DFT results

We ran DD-RSH-CAM on K substituting for Nb in ilmenite-type LiNbO3 (R-3) (1 in 8) (remark: doubtful) and found that its calculated maximum gap around the Fermi energy is 3.005 eV. Measurements on LiNbO3 (R3c) find an optical gap of 3.95 eV (taking the gap as indirect, at an unstated temperature, by optical absorption, on a near-stoichiometric single crystal).

When the point defect Sb_Te (site 2 of 8) in Cd7MgTe8 (R3m) (1 in every 24 substituted) is calculated with HSE (remark: doubtful), the calculated maximum gap around the Fermi energy is 1.302 eV.